At the PBEsol level, ZrTi3N4 (Pm-3m) (-1% uniaxial strain along [001]) shows a density of 6.040 g/cm³, a mean distance to the nearest neighbour of 2.137 Å, a shortest distance from Ti to its first shell of neighbours of 2.137 Å, a longest distance from Ti to its first shell of neighbours of 2.163 Å and a mean transverse strain of 0.223 %. According to PBEsol, Sn₄AlInO₂ (#187) has a density of 6.352 g/cm³, a mean distance to the nearest neighbour of 2.634 Å, a lattice constant a of 3.243 Å, a lattice constant c of 18.62 Å and a mean distance from the O site to its 6 nearest neighbours of 2.712 Å. At the rVV10 level, rhombohedral graphite (C) (initial space group C2/m) shows a density of 2.237 g/cm³, a mean distance to the nearest neighbour of 1.426 Å, a lattice constant a of 2.470 Å and a shortest distance from C to another atom of 1.426 Å. In experiments on it, a = 2.461, c = 10.064 Å (graphite β, rhombohedral, 298 K). In experiments on C (hexagonal, P63/mmc), the density is 2.26 g/cm³ (293 K). At the r²SCAN level, Ta (Im-3m) (+0.8% uniaxial strain along [110]) shows a density of 16.56 g/cm³, a mean distance to the nearest neighbour of 2.858 Å, a shortest distance from Ta to its first shell of neighbours of 2.858 Å, a longest distance from Ta to its first shell of neighbours of 2.877 Å and a mean transverse strain of -0.269 %. Experimentally, unstrained Ta (cubic, Im-3m) has a density of 16.6 g/cm³. At the PBE level, SnHfSi2S8 (Pmmm) shows a density of 4.032 g/cm³, a mean distance to the nearest neighbour of 2.377 Å, a lattice constant a of 3.520 Å, a lattice constant b of 8.284 Å, a lattice constant c of 8.614 Å and a mean distance from the S site to its first shell of neighbours of 2.507 Å. According to PBEsol, ilmenite-type NbNaO₃ has a density of 4.252 g/cm³, a mean distance to the nearest neighbour of 1.986 Å, a lattice constant a of 5.330 Å, a lattice constant c of 15.61 Å and a shortest distance from Nb to another atom of 1.893 Å. As measured, it has a = 5.335, c = 15.611 Å (diffraction). As measured, NbNaO3 (orthorhombic, Pbcm) has a density of 4.55 g/cm³. At the rVV10 level, ordered SnS₀.₂₅Se₀.₇₅ (#6) shows a density of 5.492 g/cm³, a mean distance to the nearest neighbour of 2.774 Å, a lattice constant a of 4.558 Å, a lattice constant b of 4.200 Å, a lattice constant c of 11.75 Å and a β of the conventional cell of 90.19 °. At the PBE level, SnZnTi₄C₂ (#187) shows a density of 5.719 g/cm³, a mean distance to the nearest neighbour of 2.327 Å, a lattice constant a of 3.122 Å, a lattice constant c of 13.75 Å and a mean distance from the Sn site to its 6 nearest neighbours of 2.972 Å. According to r²SCAN, AlGa₂In₂P₅ (#22) has a density of 4.094 g/cm³ and a mean distance to the nearest neighbour of 2.411 Å. At the LDA level, Ga4Ge (R-3m) shows a density of 5.250 g/cm³, a mean distance to the nearest neighbour of 2.395 Å, a lattice constant a of 8.230 Å, a lattice constant c of 17.06 Å and a mean distance from the Ga site to its 6 nearest neighbours of 2.552 Å. According to r²SCAN, SrPd2P2 (I4/mmm) has a density of 6.818 g/cm³, a mean distance to the nearest neighbour of 2.532 Å, a lattice constant a of 4.249 Å, a lattice constant c of 9.778 Å and a mean distance from the P site to its 5 nearest neighbours of 2.451 Å. Measurements on it find a = 4.241, c = 9.719 Å (diffraction). According to PBE, MoO2 (I41md) has a density of 6.295 g/cm³, a mean distance to the nearest neighbour of 1.981 Å, a lattice constant a of 6.966 Å, a lattice constant c of 5.565 Å and a mean distance from the Mo site to its 6 nearest neighbours of 2.027 Å. In the lab, MoO2 (rutile-type) shows a density of 6.47 g/cm³. At the PBEsol level, AlLaO₃ (#194) shows a density of 5.316 g/cm³, a mean distance to the nearest neighbour of 1.965 Å, a lattice constant a of 3.700 Å, a lattice constant c of 11.27 Å and a shortest distance from Al to another atom of 1.769 Å. As measured, AlLaO3 (perovskite, R-3c) has a density of 6.532 g/cm³ (from unit-cell volume). At the r²SCAN level, Hg₅SSe₃Te (#44) shows a density of 7.759 g/cm³, a mean distance to the nearest neighbour of 2.670 Å, a lattice constant a of 4.408 Å, a lattice constant b of 4.408 Å, a lattice constant c of 30.83 Å and a mean distance from the Hg site to its 4 nearest neighbours of 2.691 Å. At the PBEsol level, Cu₂AgPt (#12) shows a density of 12.91 g/cm³, a mean distance to the nearest neighbour of 2.619 Å, a lattice constant a of 8.593 Å, a lattice constant b of 2.758 Å, a lattice constant c of 4.749 Å and a β of the conventional cell of 100.7 °. According to r²SCAN, Al₃Cu₂ (#164) has a density of 4.758 g/cm³, a mean distance to the nearest neighbour of 2.456 Å, a lattice constant a of 4.099 Å, a lattice constant c of 4.990 Å and a mean distance from the Cu site to its 11 nearest neighbours of 2.608 Å. As measured, Al3Cu2 (P-3m1) has a = 4.106, c = 5.094 Å (powder).